{"formula": "Ba6Mg23Si", "sg": "Fm-3m", "xc": "r2SCAN", "bulk modulus B [GPa]": 27}
{"formula": "antiperovskite Sc3InN", "sg": "Pm-3m", "xc": "r2SCAN", "average volume per atom [Å³/atom]": 18, "experiment": "volume 17.60 Å³/atom (diffraction)"}